First-principles data

[HSE06] Ti2CrZn (P4/mmm): min. optical phonon freq. at Γ (imag. as negative) = 54.50 cm^-1
[MACE-MPA-0 (machine-learned potential)] SrCaTi4O10 (P1): arithmetic mean of the Voigt and Reuss shear moduli = 37.31 GPa, isotropic Young's modulus in the Voigt–Reuss–Hill (VRH) scheme = 98.04 GPa, Poisson's ratio (Voigt–Reuss–Hill average) = 0.314, longitudinal sound speed in the polycrystalline material = 6.109 km s⁻¹, speed of sound (shear waves, polycrystal) = 3.182 km s⁻¹, elastic-constant Debye temperature TD = 445.2 K
[PBEsol] Li2PtAl (F-43m): mean atomic volume = 13.5 A^3/atom [experiment: volume = 13.47 Å³/atom (diffraction)]
[PBEsol+SOC] In2AsP (P4/mmm), +0.75% shear strain between [001] and [110] (remark: doubtful): average vF = 6.587 10⁵ m/s
[PBEsol] CuNbO3 (P21/c), -0.8% (100) biaxial strain: absorption edge at α = 10 μm⁻¹ = 1.480 eV, reflectance at 589 nm = 36.70 %, n(589 nm) = 3.316, Im(ñ) at 589 nm = 1.526, n(193 nm) = 1.878, Im(ñ) at 193 nm = 1.480
[evGW0@r²SCAN] MgAgAlSe3 (Cm), -3% uniaxial strain along [010], other dimensions held: theoretical Eg = 2.37 eV
[LDA] Ti3Sn (Cmcm), pressure: 12 GPa: mean atomic volume = 15.6 A^3/atom
[LDA] RbKCu2F6 (I422), at 4 GPa: theoretical Eg = 0.00 eV
[PET-OMat-S+D3(BJ) (machine-learned potential)] C9H6AuClN3PS3 (P-1), pressure: 4 GPa: mean atomic volume = 11.6 A^3/atom [experiment: C9H6AuClN3PS3 (P-1) at ambient pressure: volume = 14.09 Å³/atom (100 K, diffraction)]
[HSE06] Fe2Pt (P-3m1): mean atomic volume = 13.9 A^3/atom
[PBEsol] Co4Cu3 (I4/mmm), under uniaxial strain of -3% in the [100] direction: electronic density of states near the Fermi level (within about 0.2 eV) = 1.020 states/eV per atom, spin polarisation in the vicinity of the Fermi level = -63.02 %, maximum local spin moment = 1.516 μ_B, energy relative to the unstrained structure = 6.314 meV per atom, uniaxial stress (+ tensile, − compressive) = -6.117 GPa
[HSE06] Zr3AlN (Cmcm), under uniaxial strain of +1% in the [010] direction: mean atomic volume = 17.4 A^3/atom
[Stillinger-Weber (force field)] tiemannite (mercury(II) selenide): mean atomic volume = 28.2 A^3/atom [experiment: volume = 28.07 Å³/atom (diffraction)]
[PBEsol] MnPt7Si2 (I4/mmm), under uniaxial strain of -3% in the [001] direction: length of lattice vector a = 3.973 Å, lattice constant c = 18.87 Å, mass per unit volume = 16.46 g/cc, avg. NN distance rNN = 2.490 Å, min. Mn–1NN distance = 2.752 Å, longest Mn–neighbour distance in the first coordination sphere = 2.809 Å
[BEEF-vdW] VSn4Se10 (P-3m1): electronic density of states near the Fermi level (within about 0.4 eV) = 0.306 states/eV per atom, spin polarisation in the vicinity of the Fermi level = 57.90 %, maximum local spin moment = 1.655 μ_B
[r²SCAN] Cs2TlAlCl6 (Fm-3m): formation energy from the elements = -1.91 eV per atom
[PBEsol] Cr2BiTe6 (P-31m), FM ordering: mean atomic volume = 27.4 A^3/atom
[PBEsol] C15 ZrFe2: formation energy from the elements = -0.31 eV per atom [experiment: formation enthalpy = -75 kJ/mol, or -0.26 eV/atom]
[HSE06] defect chalcopyrite manganese selenogallate, +1% [001] uniaxial strain, lateral dimensions fixed: avg. NN distance rNN = 2.448 Å, min. Ga–1NN distance = 2.426 Å, longest Ga–neighbour distance in the first coordination sphere = 2.427 Å
[rVV10] PdCu4Ga (F-43m): electronic density of states near the Fermi level (within about 0.2 eV) = 0.336 states/eV per atom
[PBEsol] Cd3PbTe4 (P-43m): bulk modulus = 37 GPa
[PBEsol] CaPtSn (P213): electronic density of states near the Fermi level (within about 0.4 eV) = 0.553 states/eV per atom
[rev-vdW-DF2] HfTe2 (P63mc): electronic density of states near the Fermi level (within about 0.2 eV) = 0.301 states/eV per atom
[r²SCAN] IrWO4 (I41md), under uniaxial strain of -0.8% in the [100] direction: lattice constant c = 6.349 Å, mass per unit volume = 10.94 g/cc, avg. NN distance rNN = 1.959 Å, min. Ir–1NN distance = 2.009 Å, longest Ir–neighbour distance in the first coordination sphere = 2.071 Å, average lateral strain = 0.163 %
[r²SCAN] CsPdC2N2Br (I4/mmm): mean atomic volume = 25.0 A^3/atom
[PBEsol+DMFT] SrCuTeO6 (P-31c): largest long-lived d-shell local moment in the paramagnetic state = 0.272 μ_B, highest instantaneous on-site magnetic moment of the d electrons = 0.984 μ_B, mass enhancement factor = 1.283
[revTPSS] SiI3At (Pmn21), pressure: 6 GPa: hole effective mass (harmonic mean over directions) = 0.605 m₀
[optB88-vdW] Ni6ZnPb (P-6m2): electronic density of states near the Fermi level (within about 0.2 eV) = 1.123 states/eV per atom, spin polarisation in the vicinity of the Fermi level = -39.33 %, maximum local spin moment = 0.179 μ_B
[PBEsol] MnCo4Ni4 (I4/mmm): bulk modulus = 208 GPa
[SCAN] Rb3NbO4 (I-42m), +3% (100) biaxial strain: CBM effective mass = 0.60 m₀
[r²SCAN] SrCaZnP2 (Cmc21): hole effective mass (harmonic mean over directions) = 0.379 m₀
[GLLB-SC] GeH3BCl5NSi (P21/m), pressure: 1 GPa: hole effective mass (harmonic mean over directions) = 2.830 m₀